crystal & space group & system & observed & theory & remark & result \\
\hline
ordered Cd$_{0.5}$Zn$_{0.5}$S$_{0.75}$Se$_{0.25}$ & Cmm2 & [010] axis strained uniaxially by +3.6% & - & BEEF-vdW & - & total energy per atom referenced to zero strain 5.223 meV/atom; uniaxial stress (+ tensile, − compressive) 2.008 GPa \\
CaF2-type FeSi$_{2}$ & - & biaxially strained by -0.5% in the (111) plane & - & r2SCAN & - & frequency of the lowest Γ-point optical mode (negative values denote imaginary frequencies) 307.8 cm-1 \\
CdSe & P6$_{3}$/mmc & - & CdSe (α, P63mc): band gap = 1.74 eV (298 K) & PBEsol & - & calculated energy gap 0.0 eV \\
AgAu5In & Cm & - & - & r2SCAN & - & volume per atom 18 A^3/atom \\
InGeSbTe$_{3}$ & P3m1 & at the lattice parameters of InGeGaTe$_{3}$ & - & HSE06 & - & calculated energy gap 0.0 eV \\
SnPb$_{2}$SrTe$_{4}$ & P2/m & - & - & PBEsol & - & formation energy per atom -0.7 eV atom⁻¹ \\
PbCoFe$_{2}$ & F$\bar{4}$3m & - & - & BEEF-vdW & - & K$_{0}$ 119 GPa \\
ZnScLa$_{2}$ & P4mm & - & - & PBEsol & - & product of resistivity and electron mean free path, averaged over directions 12.06 10⁻¹⁶ Ω m²; resistivity–mean free path product in the basal plane 10.51 10⁻¹⁶ Ω m²; ρλ product along [001] 17.16 10⁻¹⁶ Ω m²; VRH Poisson's ratio 0.219; speed of sound (longitudinal, polycrystalline) 3.453 km/s; transverse elastic wave velocity in the polycrystal 2.071 km/s \\
Zr2N2O & I4/mmm & - & - & vdW-DF3-opt1 & - & K$_{0}$ 155 GPa \\
Ruddlesden-Popper Sr2TiO4 & I4/mmm & - & band gap = 3.52 eV (powder, 295 K, diffuse reflectance) & r2SCAN & - & calculated energy gap 2.4 eV \\
CoTlF$_{6}$ & R$\bar{3}$ & - & - & AM05 & doubtful: it includes the strain energy of another functional's geometry & formation energy per atom -1.7 eV atom⁻¹ \\
ordered AlP$_{0.4}$As$_{0.6}$ & I$\bar{4}$m2 & biaxially strained by +2% in the (110) plane & - & MGGAC & - & calculated min. direct gap 2.357 eV \\
ScGe$_{2}$ & Cmcm & - & - & LDA & - & frequency of the lowest Γ-point optical mode (negative values denote imaginary frequencies) 89.73 cm-1 \\
Sc$_{2}$Sr$_{3}$O$_{7}$ & I4/mmm & - & - & r2SCAN & - & ρ$_{calc}$ 4.445 g/cm3; avg. NN distance r$_{NN}$ 2.187 Å; unit-cell parameter a 4.091 Å; lattice constant c 20.74 Å; average first-shell bond length around the Sr site 2.814 Å \\
InCu$_{4}$Ag & F$\bar{4}$3m & - & - & LDA & - & volume per atom 13 A^3/atom \\
Cu3Te2 & P-3m1 & - & - & PET-OMAD-S (machine-learned potential) & - & frequency of the lowest Γ-point optical mode (negative values denote imaginary frequencies) 73.43 cm-1 \\